CsCl-type PdMn by DFT-PBEsol -> total magnetic moment per atom 0.0 μB/atom
In3GaAs4 [R3m] by DFT-r2SCAN -> enthalpy of formation -0.4 eV/atom
rock-salt silver chloride by PET-MAD-S 1.6 (machine-learned potential) -> cell volume per atom 21 Å³/atom [expt.: volume 21.33 Å³/atom (diffraction)]
GeZnSSe [P-6m2], at 3 GPa by rev-vdW-DF2 -> unit cell dimension a 3.753 Å, lattice constant c 15.79 Å, theoretical density 4.293 g/cm3, mean nearest-neighbour distance 2.394 Å, shortest bond length from Zn to its first coordination sphere 2.209 Å, maximum first-shell bond length around zinc 2.209 Å
InGaSb2 [Pmmn], at 8 GPa by RPBE -> near-Fermi-level density of states (DOS, window half-width ≈ 0.2 eV) 0.394 states/eV per atom
HgZnS2 [P3m1] by DFT-PBE -> calculated band gap E_g 0.4 eV
A-type gadolinium oxide by DFT-PBEsol -> theoretical density 8.675 g/cm3, mean nearest-neighbour distance 2.299 Å, unit cell dimension a 3.705 Å, lattice constant c 5.836 Å, mean Gd-site bond distance (CN = 7) 2.393 Å [expt.: Gd2O3 (Ia-3): density 7630 kg/m³]
grattarolaite (Fe3PO7) by HSEsol (remark: not the ground state) -> largest local spin magnetic moment μ_spin 3.946 μ_B [expt.: ordered moment 4.14 μB (rhombohedral, for Fe, neutron powder diffraction)]